Crystal & Space group & System & Theory & Remark & Result & experimental value \\
\hline
FeOCl-type TiNBr & - & - & SCAN & - & calculated widest DOS gap near the Fermi level E$_{F}$ 0.916 eV; calculated occupied-unoccupied gap 0.916 eV & - \\
MnNiCl$_{4}$ & - & point defect In$_{Mn}$ in a sheet, 25% In doping & PBE & doubtful & calculated widest DOS gap near the Fermi level E$_{F}$ 0.902 eV & - \\
ordered Mg$_{0.75}$Zn$_{0.25}$Se & R-3m & - & PBEsol & - & calculated widest DOS gap near the Fermi level E$_{F}$ 0.833 eV; calculated occupied-unoccupied gap 0.833 eV & - \\
wolframite InTaO$_{4}$ & P2/c & neutral point defect H$_{i}$, 24-site supercell & r²SCAN & - & calculated widest DOS gap near the Fermi level E$_{F}$ 4.019 eV; calculated occupied-unoccupied gap 0.000 eV & - \\
ordered Sn$_{0.5}$Ge$_{0.25}$Si$_{0.25}$O$_{2}$ & Cmm2 & point defect Nb$_{Sn}$ (site 2 of 2), 1 out of 8 & HSE03 & - & calculated widest DOS gap near the Fermi level E$_{F}$ 2.107 eV; calculated occupied-unoccupied gap 1.089 eV; M$_{tot}$ per cell 1 μB; maximum local spin moment 0.454 μB & - \\
GaAlO3 & Cm & neutral O vacancy (next to 1 Al and 3 Ga), 30-atom cell & HSE06+D3(BJ) & - & calculated widest DOS gap near the Fermi level E$_{F}$ 3.924 eV; calculated occupied-unoccupied gap 3.924 eV & GaAlO3 (alloy, R-3c): band gap 6.45 eV (film, XPS energy-loss onset) \\
ordered PbZr$_{0.5}$Ti$_{0.5}$O$_{3}$ & P4mm & point defect F$_{O}$ (next to 1 Zr), 1 out of 24 & r2SCAN0 & doubtful & calculated widest DOS gap near the Fermi level E$_{F}$ 2.474 eV; M$_{tot}$ per cell 1 μB; maximum local spin moment 0.572 μB & - \\
K$_{3}$NbO$_{8}$ & I-42m & neutral point defect v$_{K}$ (12-fold site), 24-site supercell & r²SCAN & - & calculated widest DOS gap near the Fermi level E$_{F}$ 3.070 eV; calculated occupied-unoccupied gap 0.000 eV & - \\
ZnAl2Se4 & I-4 & - & SCAN & - & calculated widest DOS gap near the Fermi level E$_{F}$ 2.660 eV; calculated occupied-unoccupied gap 2.660 eV & band gap 3.52 eV (13 K, optical energy gap) \\
La$_{3}$CuGeSe$_{7}$ & P6$_{3}$ & neutral point defect Ge$_{Se}$ (site 1 of 3), 24-site supercell & PBE & - & calculated widest DOS gap near the Fermi level E$_{F}$ 0.285 eV; calculated occupied-unoccupied gap 0.285 eV & undoped La3CuGeSe7 (hexagonal, P63): band gap 2.0 eV (approximate value) \\
SnPtS$_{3}$Se & P3m1 & (0001) biaxial strain ε$_{∥}$ = -0.8%, ordered-cell indexing & r2SCAN+D3(BJ) & - & calculated widest DOS gap near the Fermi level E$_{F}$ 1.062 eV; calculated occupied-unoccupied gap 1.062 eV & - \\
rhombohedral BiFeO$_{3}$ & R3c & point defect Co$_{Fe}$, 1 out of 6 & HSE06 & doubtful & calculated widest DOS gap near the Fermi level E$_{F}$ 2.343 eV & - \\